Simulation summary

Sr2TiBiO6 (Fm-3m, #225) by DFT-PBEsol -> volume per atom 13.8 Å³ per atom
CsMn2P2 (I4/mmm, #139), (001)-plane biaxial strain: -0.8% by DFT (LDA) -> volume per atom 19.7 Å³ per atom [measured: unstrained CsMn2P2 (I4/mmm): volume 23.87 Å³/atom (diffraction)]
Cu2InGaS4 (I-4, #82) by PBE+D3(BJ) -> volume per atom 19.9 Å³ per atom
BaSr3 (Fm-3m, #225) by PBE+SOC -> volume per atom 56.3 Å³ per atom
Ge2BiGaTe5 (P3m1, #156), pressure: 3 GPa by rVV10 -> volume per atom 28.5 Å³ per atom
Ga4Se3S (P3m1) by PBE+D3(BJ) -> volume per atom 23.7 Å³ per atom
simple cubic antimony by DFT-PBEsol -> volume per atom 28.7 Å³ per atom [measured: volume 31.55 Å³/atom (diffraction)]
SnGeO4 (Cmmm, #65), -3% [001] uniaxial strain by DFT-PBEsol -> volume per atom 10.7 Å³ per atom
SnGeSi2O8 (P3) by rigid-ion Morse (force field) -> volume per atom 19.9 Å³ per atom
Hg2BrI (I4mm), +3% biaxial strain in the (110) plane by SevenNet-0 (machine-learned potential) -> volume per atom 39.7 Å³ per atom
InGaAsSb (Pmm2), -1.6% biaxial strain in the (100) plane by DFT-PBEsol -> volume per atom 27.8 Å³ per atom
AgPt3B (P6/mmm, #191) by PW91 -> volume per atom 15.0 Å³ per atom
HgSTe4 (Pmmn, #59), pressure: 6 GPa by DFT (r2SCAN) -> volume per atom 26.3 Å³ per atom
rutile-type CaBr2 (P42/mnm) by DFT (r2SCAN) -> volume per atom 33.8 Å³ per atom [measured: CaBr2 (Pnnm): volume 32.74 Å³/atom (diffraction)]
wurtzite zinc sulfide, (11-20)-plane biaxial strain: -1.2% by PET-OMat-S (machine-learned potential) -> volume per atom 19.9 Å³ per atom [measured: unstrained ZnS (P63mc): volume 19.81 Å³/atom (diffraction)]
antiperovskite Ca3SnO (Pm-3m), +1.5% uniaxial strain along [001] by DFT (LDA) -> volume per atom 21.4 Å³ per atom [measured: unstrained Ca3SnO (Pm-3m): volume 22.59 Å³/atom (diffraction)]
BaAlSi (P-6m2, #187), (0001)-plane biaxial strain: -0.5% by r2SCAN+D3(BJ) -> volume per atom 27.4 Å³ per atom
SrAg4PBi (R3m) by SevenNet-0 (machine-learned potential) -> volume per atom 23.0 Å³ per atom
Tl2SnCl6 (thallium hexachlorostannate) (Fm-3m, #225) by DFT-PBEsol -> volume per atom 26.8 Å³ per atom [measured: volume 27.53 Å³/atom (diffraction)]
ZrMnSn2 (Pmm2, #25), FM state by DFT-PBE -> volume per atom 21.9 Å³ per atom
Ge3C (P63mc, #186) by GFN1-xTB (tight binding) -> volume per atom 18.6 Å³ per atom
ZrCrNbN3 (Imm2) by DFT-PBE -> volume per atom 10.8 Å³ per atom
KLaSn2O6 (P4/mmm) by PBEsol+SOC -> volume per atom 13.4 Å³ per atom
AlB5N6 (Cm, #8), (100)-plane biaxial strain: -1.2% by GFN1-xTB (tight binding) -> volume per atom 6.6 Å³ per atom